At the PET-OMat-S (machine-learned potential) level, BeCdHgTe3 (No. 156) shows a compression modulus of 39 GPa.

According to r²SCAN, WRh (No. 51) (+2.4% equibiaxial strain in (010), other strain components zero) has an average nearest-neighbor distance of 2.741 Å, a min. Rh–1NN distance of 2.741 Å and a maximum first-shell Rh–neighbour separation r_max of 2.848 Å.

According to PBEsol, Na2AuF (No. 166) has a DOS near EF (about ±0.2 eV) of 0.175 states/eV per atom and a Fermi velocity averaged over the Fermi surface of 9.088 10⁵ m/s.

According to HSE06, Sr2IrRhN2 (No. 47) has a DOS near EF (about ±0.2 eV) of 0.259 states/eV per atom.

At the PBEsol level, Pd5AuCu2 (No. 139) shows a compression modulus of 191 GPa.

At the LDA level, CoGe2 (No. 225) (lattice fixed to that of CoSi2) shows a net spin moment of 0.00 μ_B/atom.

According to LDA, NaO (P63/mmc) (remark: without LO-TO splitting) has a top zone-centre optical mode of 810 1/cm. Experimentally, NaO (P-62m) has a highest zone-centre phonon of 793 cm⁻¹ (powder, Raman spectroscopy).

According to PBEsol, Mo4Pt3Rh (Cmm2) has a min. optical phonon freq. at Γ (imag. as negative) of 108.9 1/cm, an electron-phonon coupling strength λ of 0.328 and a 300 K electron mean free path of 8.940 nm.

According to PBEsol, NaLiSe (No. 129) has a compression modulus of 32 GPa.

At the rev-vdW-DF2 level, WPt (No. 51) (remark: doubtful: it includes the strain energy of another functional's geometry) shows an enthalpy of formation of -0.25 eV per atom.

According to HSE06, Ba3OTe2 (No. 164) has a calculated direct band gap of 2.477 eV.

According to r²SCAN, Cd3Zn4Se7 (No. 160) (+2% equibiaxial strain in (0001), other strain components zero) has an E_strain of 7.873 meV per atom and an average in-plane stress (σxx + σyy)/2 (tensile > 0) of 2.388 GPa.